Simulation summary

At the r2SCAN level, cubic Sr3Ag4Al4 in I-43m, cubic shows a calculated band gap of 0.00 eV.
At the HSE06 level, freieslebenite AgPbSbS3 shows a calculated band gap of 1.89 eV. In experiments on it, the band gap is 1.5 eV (freieslebenite).
At the HSE06 level, tetragonal NaRuO4 in I4_1/a, tetragonal shows a calculated band gap of 1.42 eV.
At the r2SCAN level, cubic Ag2CrO4 in Fd-3m, cubic shows a calculated band gap of 1.49 eV. Experiment gives Ag2CrO4 (orthorhombic, Pnma) a band gap of 1.69 eV (powder, 300 K, UV-vis diffuse reflectance).
According to GW (G₀W₀@r2SCAN), Ca4Al2Si2O11 in C2 has a calculated band gap of 7.81 eV.
At the HSE06 level, triclinic TcH3C2O2Cl2 in P-1, triclinic shows a calculated band gap of 2.95 eV.
According to HSE06, cubic Ag3NbSe4 in P-43m, cubic has a calculated band gap of 2.18 eV.
At the r2SCAN+U level, Ni3PdO6 in R3 shows a calculated band gap of 0.40 eV.
At the HSE06 level, monoclinic YSb3Te6 in P2_1/m, monoclinic shows a calculated band gap of 0.70 eV.
At the HSE06 level, KSrP in Pnma shows a calculated band gap of 2.28 eV.
At the HSE06 level, orthorhombic K3HCl2 in Immm, orthorhombic shows a calculated band gap of 5.21 eV.
According to HSE06, monoclinic NaSr2AcS4 in P2/m, monoclinic has a calculated band gap of 2.79 eV.
According to HSE06, NaGaPaCl6 in P-31c has a calculated band gap of 3.37 eV.
At the r2SCAN+U level, KCoTc2O8 in P-3 shows a calculated band gap of 0.00 eV.
At the HSE06 level, orthorhombic Na5InCl8 in Cmmm, orthorhombic shows a calculated band gap of 5.18 eV.
At the r2SCAN level, orthorhombic Ba2Sr3Zn2 in Cmmm, orthorhombic shows a calculated band gap of 0.00 eV.